{"compound": "Cr1 F6 Li2 Na1", "space_group": "R-3, rhombohedral", "method": "HSE06 hybrid DFT", "computed energy band gap [eV]": 6.00}
{"compound": "B3 Rb1 S5", "space_group": "P1, triclinic", "method": "HSE06 hybrid DFT", "formation energy [eV atom⁻¹]": -0.71}
{"compound": "Cu2 Sn2 U1", "space_group": "P4/nmm, tetragonal", "method": "PET-OMat-S (machine-learned potential)", "average volume per atom [A^3/atom]": 20.6}
{"compound": "Al3 Co1 Si2 Y3", "space_group": "P-62m, hexagonal", "method": "HSE06 hybrid DFT", "elastic stiffness c33 [GPa]": 194.9, "elastic stiffness c44 [GPa]": 109.4, "Poisson's ratio (Voigt–Reuss–Hill average)": 0.185, "longitudinal wave speed c_L in a polycrystal [km/s]": 6.768, "polycrystalline transverse sound velocity [km/s]": 4.208, "Debye temperature (elastic) [K]": 520.6}
{"compound": "As1 Mn1 Mo1", "space_group": "P-43m, cubic", "system": "+0.75% uniaxial strain along [110]", "method": "HSE06 hybrid DFT", "average volume per atom [A^3/atom]": 15.0}
{"compound": "In5AlP5Sb", "space_group": "Pmm2", "system": "+2% uniaxial strain along [100]", "method": "DFT (PBEsol)", "average volume per atom [A^3/atom]": 26.0}
{"compound": "Ba1 O6 Sr1 Ti2", "space_group": "P4/mmm, tetragonal", "method": "PBEsol+U", "remark": "doubtful", "m_h* (harmonic average over directions) [m_0]": 1.111}
{"compound": "ScSeCl", "space_group": "Pmmn", "method": "optPBE-vdW", "remark": "without LO-TO splitting", "top zone-centre optical mode [cm^-1]": 309}
{"compound": "Pb4 S3 Se2 Zn1", "space_group": "I4/mmm, tetragonal", "method": "DFT (PBEsol)", "remark": "without LO-TO splitting", "top zone-centre optical mode [cm^-1]": 332}
{"compound": "C₈H₁₀P₂", "space_group": "P2₁/c, monoclinic", "system": "at 4 GPa", "method": "HSE06+D3(BJ)", "remark": "doubtful", "m_h* (harmonic average over directions) [m_0]": 2.120}
{"compound": "WC-type WN", "system": "+1.5% uniaxial strain along [0001]", "method": "optB88-vdW", "average volume per atom [A^3/atom]": 10.4, "lab value": "unstrained WN (P-6m2): volume = 10.23 Å³/atom (diffraction)"}
{"compound": "Cd1 Pb1 Rb2 Te4", "space_group": "P4/nbm, tetragonal", "method": "PET-OMat-S (machine-learned potential)", "arithmetic mean of the Voigt and Reuss shear moduli [GPa]": 6.77, "E_VRH [GPa]": 17.87, "highest zone-center phonon frequency of the computed cell [cm^-1]": 147.4, "energy relative to the ordered I-42m structure [meV per atom]": 4.648, "Poisson's ratio (Voigt–Reuss–Hill average)": 0.320, "longitudinal wave speed c_L in a polycrystal [km/s]": 2.197}
{"compound": "Au2 Ba2 S5 U1", "space_group": "C2/m, monoclinic", "method": "optB88-vdW+U+SOC", "magnetic moment [μB per atom]": 0.16}
{"compound": "C₆H₈N₃O₅Re", "space_group": "P-1, triclinic", "system": "at 6 GPa", "method": "rVV10", "average volume per atom [A^3/atom]": 8.4, "lab value": "C6H8N3O5Re (P-1) at ambient pressure: volume = 10.56 Å³/atom (292 K, diffraction)"}
{"compound": "In8 O8 S1 Te3", "space_group": "P4/mmm, tetragonal", "method": "DFT (PBEsol)", "formation energy [eV atom⁻¹]": -0.96}
{"compound": "LuTaO4", "space_group": "Cmc21", "system": "+3% uniaxial strain along [001]", "method": "DFT (PBEsol)", "m_h* (harmonic average over directions) [m_0]": 1.996, "total energy per atom referenced to zero strain [meV per atom]": 7.207, "uniaxial stress (+ tensile, − compressive) [GPa]": 6.114}